Simulation summary

Task: estimate the M06-HF result for ordered Cd0.5Hg0.5S (P-4m2) (at 8 GPa).
Answer: calculated smallest direct gap 6.006 eV

Task: estimate the rVV10 result for Mg3Sn2ZnO6 (Pm).
Answer: calculated smallest direct gap 1.953 eV

Q: What does r²SCAN give for Cu3TaSe4 (copper tantalum selenide) (P-43m)?
A: The calculated smallest direct gap is 0.990 eV.

Q: What does HSE06 give for Tl2CuSbS4 (I-42m) (remark: doubtful)?
A: The calculated smallest direct gap is 0.897 eV.

Q: What does GGA-PBEsol give for CsAgBr2 (R-3m)?
A: The calculated smallest direct gap is 2.229 eV.

Q: What does HSE06 give for Cu3PS4 (copper thiophosphate) (P-43m)?
A: The calculated smallest direct gap is 1.503 eV, the shear modulus (Hill average) is 31.72 GPa, the Young's modulus (Hill average) is 83.61 GPa, the elastic constant C11 is 104.9 GPa, the elastic constant C12 is 62.37 GPa and the elastic constant C44 is 41.45 GPa.

Q: What does DD-RSH-CAM give for Föppl-structure lithium peroxide (+1.6% biaxial strain in the (0001) plane, other dimensions held)?
A: The calculated smallest direct gap is 7.026 eV.
Experiment gives unstrained LiO (P63/mmc) an optical gap of 3.0 eV (powder, 295 K, UV/Vis diffuse reflectance).

Q: What does HSE06 give for AlBN2 (P-4m2) (at 6 GPa)?
A: The calculated smallest direct gap is 4.522 eV.

Task: estimate the AM05 result for ordered Sc0.6Ga0.2Al0.2N (I4mm).
Answer: calculated smallest direct gap 0.252 eV

Q: What does HSE06 give for CaBi2S4 (Cmcm)?
A: The calculated smallest direct gap is 1.716 eV.

Task: estimate the HSE06+D3 result for Sc2Se3 (scandium(III) selenide) (R-3m).
Answer: calculated smallest direct gap 2.831 eV
Measurements on Sc2Se3 (Fddd) find a band gap of 2.13 eV.

Q: What does HISS+SOC give for zircon-type yttrium orthovanadate (+1.5% shear strain between [001] and [100])?
A: The calculated smallest direct gap is 5.391 eV, the energy relative to the unstrained cell is 0.490 meV/atom and the shear stress is 0.800 GPa.
Experiment gives unstrained YVO4 (I41/amd) an optical gap of 4.0 eV (absorption edge, approximate).

Q: What does PBEsol+D3(BJ) give for half-Heusler lithium zinc arsenide?
A: The calculated smallest direct gap is 0.579 eV.
Experiment gives it a band gap of 1.5 eV (direct).

Task: estimate the evGW0@PBEsol result for KNbF6 (Fm-3m).
Answer: calculated smallest direct gap 11.74 eV

Task: estimate the HISS result for InBr2I (P63/mmc).
Answer: calculated smallest direct gap 2.631 eV and hole mass (harmonic mean over directions) 1.286 m_e

Q: What does r2SCAN+rVV10 give for V2S5 (P21/m) (+1% biaxial strain in the (001) plane, other dimensions held) (remark: doubtful: the gap is so narrow that the bands may be crossed or inverted)?
A: The calculated smallest direct gap is 0.092 eV.

Task: estimate the DSH result for Ta2O5 (tantalum pentoxide) (Cmmm) (+4.5% shear strain between [001] and [100]).
Answer: calculated smallest direct gap 5.162 eV
When unstrained Ta2O5 (Amm2) is measured, the band gap is 4.0 eV (powder, diffuse reflectance).

Q: What does LDA give for half-Heusler titanium cobalt antimonide (F-43m) (-3% uniaxial strain along [110], other dimensions held)?
A: The calculated smallest direct gap is 1.707 eV.

Task: estimate the WC result for MgIn2Se4 (magnesium indium selenide) (I-42m) (-0.8% biaxial strain in the (110) plane).
Answer: calculated smallest direct gap 0.848 eV

Task: estimate the mBJ result for SrGeF (R-3m).
Answer: calculated smallest direct gap 1.190 eV

Task: estimate the LDA result for CdS (cadmium sulfide) (R3m) (+1.5% biaxial strain in the (0001) plane).
Answer: calculated smallest direct gap 1.152 eV
When unstrained CdS (P63mc) is measured, the band gap is 2.5 eV (298 K).

Q: What does DD-PBE0 give for AlSiSe (R-3m) (on the lattice of AlSiS)?
A: The calculated smallest direct gap is 2.696 eV.

Q: What does GLLB-SC give for Ca4N2ClI (P-6m2) (at 8 GPa)?
A: The calculated smallest direct gap is 4.440 eV.

Task: estimate the HSE06 result for ordered In0.2Ga0.4Al0.4N (R3m).
Answer: calculated smallest direct gap 2.151 eV